Calculated properties

Calculations on B2 HfRu (Pm3̄m, No. 221) with MACE-MPA-0 (machine-learned potential) yield a cell volume per atom of 17 Å3/atom. In the lab, it shows a volume of 16.77 Å³/atom (diffraction). Calculations on TiWSi4 (Amm2) (-1% uniaxial strain along [100]) with DFT-PBEsol yield a cell volume per atom of 14 Å3/atom. With DFT-PBEsol, we obtain for TiNiCo2Si2 (P21/c) a cell volume per atom of 12 Å3/atom. Calculations on cryolite-type sodium hexafluoroscandate (+2% biaxial strain in the (001) plane) with DFT-PBEsol yield a cell volume per atom of 13 Å3/atom. As measured, unstrained Na3ScF6 (P21/c) has a volume of 13.20 Å³/atom (diffraction).